BiSiAsO5 (#9) was studied in DFT-HSE06, where its calculated band gap equals 4.1 eV.
Within DFT-HSE06, Ba6SrNi2W3O18 (#164) is found to have a calculated band gap of 4.4 eV.
LiSr15(O2)16 (#5) was studied in r²SCAN0, where its calculated band gap equals 2.9 eV.
Within DFT-r2SCAN, Ca3Sc8ThO16 (P21) (no spin) is found to have a calculated band gap of 0.0 eV.
Within DFT-HSE06, Li4Ba6Sr6Ag2Sc6Hf3O24Te6 (F222) is found to have a calculated band gap of 3.0 eV.
Zr2GeSeS4 (P21/m) was studied in DFT-HSE06, where its calculated band gap equals 1.0 eV.
ScZr5N4 (#12) was studied in DFT-r2SCAN, where its calculated band gap equals 0.0 eV.
BaHo3(OH)10F·H2O (#1) was studied in DFT-r2SCAN (remark: 4f levels left out), where its calculated band gap equals 5.1 eV.
Bi4Ru3O12 (#220) was studied in DFT-r2SCAN, where its calculated band gap equals 0.3 eV.
Within r²SCAN+U+rVV10, TiF4 (#1) is found to have a calculated band gap of 4.8 eV.
Within DFT-HSE06, SrTa2O6 (Aea2) is found to have a calculated band gap of 6.0 eV. In the lab, SrTa2O6 (Pnma) shows a band gap of 4.4 eV (powder, diffuse-reflection absorption spectroscopy).
Within DFT-HSE06, Y2RuO6 (P21/c) is found to have a calculated band gap of 1.2 eV.
PCl3 (#62) was studied in DFT-HSE06, where its calculated band gap equals 4.9 eV.
ZnInGaO4 (#10) was studied in DFT-HSE06, where its calculated band gap equals 3.0 eV. As measured, ZnInGaO4 (R-3m) has a band gap of 3.5 eV (single crystal).
Within DFT-HSE06, Li3Ba4CuP4 (#194) is found to have a calculated band gap of 1.1 eV.
Al2Si2B2O5N2(PO4)(OH) (#1) was studied in evGW0, where its calculated band gap equals 6.3 eV.
Within DD-r²SCANH with spin-orbit coupling, ScAsO3 (#148) is found to have a calculated band gap of 5.3 eV.
FeAl2VO6 (#146) was studied in DFT-HSE06, where its calculated band gap equals 2.5 eV.
Within DFT-r2SCAN, KIrGe (#129) is found to have a calculated band gap of 0.0 eV.
SnTc2Br6 (#143) was studied in DFT-r2SCAN, where its calculated band gap equals 0.1 eV.
K5LiIn2NHS5 (Cc) was studied in DFT-HSE06, where its calculated band gap equals 3.1 eV.
Within DFT-HSE06, ordered In0.5Ga0.5Se0.5S0.5 (#160) is found to have a calculated band gap of 1.7 eV.
Within DFT-r2SCAN, Sr3Y8PdF32 (#8) is found to have a calculated band gap of 2.5 eV.
Within DFT-HSE06, GaCrO3 (#12) is found to have a calculated band gap of 4.5 eV.
AgPN2 (#122) was studied in r²SCANh, where its calculated band gap equals 3.2 eV.
SnF3 (#148) was studied in DFT-HSE06, where its calculated band gap equals 4.5 eV.
Within vdW-DF-cx, Ba2CuP2 (#12) is found to have a calculated band gap of 0.0 eV.
BeSi2CN2 (Cmc21) was studied in DFT-HSE06, where its calculated band gap equals 4.0 eV.
Within DFT-HSE06, Cs2LiPO4 (#216) is found to have a calculated band gap of 6.8 eV.
Within r²SCANh, Pt35SiS36 (#25) is found to have a calculated band gap of 0.8 eV.
BSe (#160) was studied in r²SCAN+D4, where its calculated band gap equals 2.1 eV.
Within DFT-r2SCAN, TaNi2Os (P4/mmm) is found to have a calculated band gap of 0.0 eV.